At the r2SCAN+rVV10 level, tetragonal Re$_8$Ge (space group I4/mmm, no. 139) shows a volume of 14.7 Å³ per atom.
According to TASK, a sheet of WReSeS3 (-1% uniaxial strain along a shortest lattice vector) has a calculated band gap of 0.00 eV.
At the DFT (r2SCAN) level, TiAl3-type Pd$_3$Ta (+0.5% biaxial strain parallel to (110)) shows a calculated band gap of 0.00 eV.
At the mBJ level, InGaAl2BSb5 (space group Cm) shows a mean electron mass of 0.14 electron masses.
At the DFT-PBEsol level, rhombohedral PrKS$_2$ (space group R$\bar{3}$m, no. 166) (remark: doubtful: the cell may not be fully relaxed) shows a mean distance to the nearest neighbour of 2.909 Å, a shortest distance from S to its first shell of neighbours of 2.813 Å and a longest distance from S to its first shell of neighbours of 2.813 Å.
At the DFT-PBEsol level, cubic strontium titanium trioxide (space group Pm$\bar{3}$m, no. 221) shows an onset of strong absorption (10 per μm) of 2.605 eV, a refractive index at 589 nm of 2.911, an extinction coefficient at 589 nm of 0.021 and a refractive index at 193 nm of 1.924. Experiment gives it a refractive index of 2.409 (single crystal, at 589 nm, Verneuil boule).
At the HSE06+D3 level, rhombohedral carbonyl sulphide (space group R3m, no. 160) shows an elastic constant C13 of 0.85 GPa, an elastic constant C33 of 21.69 GPa, an elastic constant C44 of 1.49 GPa and a Poisson's ratio (Hill average) of 0.280.
According to GW (G₀W₀@PBEsol), orthorhombic Sr$_3$BaO$_3$ (space group Imm2, no. 44) has a calculated band gap of 0.59 eV.
According to DFT (r2SCAN), Cu3PSe4 (space group Pmn21) (-3% biaxial strain in the (001) plane) has a lattice constant a of 7.444 Å, a lattice constant b of 6.468 Å, a lattice constant c of 6.500 Å, a density of 5.705 g/cm³, a mean distance to the nearest neighbour of 2.289 Å and a shortest distance from Cu to its first shell of neighbours of 2.355 Å. Experimentally, Cu3PSe4 (Pmn21) has a = 7.685, b = 6.656, c = 6.377 Å (on the paper's own axes).
At the DFT (r2SCAN) level, tetragonal Cr$_8$Ta (space group I4/mmm, no. 139) shows a density of states within about 0.2 eV of the Fermi level of 0.565 states/eV per atom.
According to DFT-PBEsol, orthorhombic GaZnAu$_6$ (space group Fmmm, no. 69) has a volume of 16.4 Å³ per atom.
At the DFT (r2SCAN) level, In4P2AsSb (space group P3m1) shows a volume of 28.7 Å³ per atom.
At the vdW-DF-cx level, monoclinic SnTl$_2$F$_2$Cl$_4$ (space group C2/m, no. 12) (-1% biaxial strain parallel to (001)) shows a mean electron mass of 0.82 electron masses.
According to DFT-PBEsol, tetragonal calcium titanium trioxide (space group I4/mcm, no. 140) (+0.8% uniaxial strain parallel to [100]) has an energy relative to the unstrained cell of 0.460 meV/atom and a uniaxial stress, positive in tension of 1.915 GPa.
At the DFT (r2SCAN) level, monoclinic Ca$_2$GeF$_8$ (space group C2/m, no. 12) (with the lattice vectors of Sr$_2$GeF$_8$) shows a mean distance to the nearest neighbour of 1.984 Å and a mean distance from the Ca site to its 8 nearest neighbours of 2.506 Å.
According to DFT-PBEsol, hexagonal GdCsO$_2$ (space group P6$_3$/mmc, no. 194) (+1.5% biaxial strain parallel to (0001)) has a lattice constant a of 3.613 Å, a lattice constant c of 13.42 Å, a density of 7.053 g/cm³, a mean distance to the nearest neighbour of 2.539 Å, a shortest distance from Gd to its first shell of neighbours of 2.365 Å and a longest distance from Gd to its first shell of neighbours of 2.365 Å.
According to MACE-MPA-0 (machine-learned potential), SrPtPb6 (space group P4/mmm) has a volume of 32.5 Å³ per atom.
At the DFT (LDA) level, Co5Al (space group P-62m) (-2% biaxial strain in the (0001) plane) shows a volume of 10.1 Å³ per atom.
At the hybrid DFT (HSE06) level, Cs2FeF5 (space group P4/mmm) shows a volume of 22.4 Å³ per atom.
At the MS0 level, AsCl5 (space group P63/mmc) (remark: doubtful) shows a hole mass (harmonic mean over directions) of 4.583 m_e.
According to hybrid DFT (HSE06), triclinic Cd$_2$CoC$_{10}$N$_4$O$_8$H$_{14}$Cl$_4$ (space group P$\bar{1}$, no. 2) has an elastic Debye temperature of 262.2 K.
At the rVV10 level, tetragonal C$_4$H$_8$I$_4$Sn (space group P$\bar{4}$2$_1$c, no. 114) (+1% biaxial strain parallel to (110)) shows a volume of 18.6 Å³ per atom. In experiments on unstrained C4H8I4Sn (P-421c), the volume is 19.25 Å³/atom (298 K, diffraction).
At the r2SCAN+D3(BJ) level, orthorhombic VTiMo$_2$Se$_8$ (space group Pmm2, no. 25) shows a net moment of 0.07 μB per atom.
According to DFT (r2SCAN), cubic AuPt$_3$ (space group Pm$\bar{3}$m, no. 221) (remark: without LO-TO splitting) has a top optical phonon of 180 cm⁻¹.